Computed values

Ga4PAs3 (Pm)
functional: GW (G0W0@PBEsol)
calculated band gap: 1.40 eV
measured: Ga4PAs3 (alloy, F-43m): band gap = 1.72 eV (film, photoluminescence)

wurtzite AlN (P63mc)
functional: MACE-MPA-0 (machine-learned potential)
lowest optical phonon at the zone centre (negative if imaginary): 222.3 cm⁻¹

TaBiPb2O6 (#38), -2.25% (001) biaxial strain
functional: PET-OMat-S (machine-learned potential)
energy relative to the unstrained cell: 6.174 meV/atom
mean in-plane stress, positive in tension: -2.529 GPa

Si7Ge4Sn3 (Cm), +2.4% biaxial strain in the (010) plane
functional: PET-OMat-S (machine-learned potential)
energy relative to the unstrained cell: 11.48 meV/atom
mean in-plane stress, positive in tension: 3.075 GPa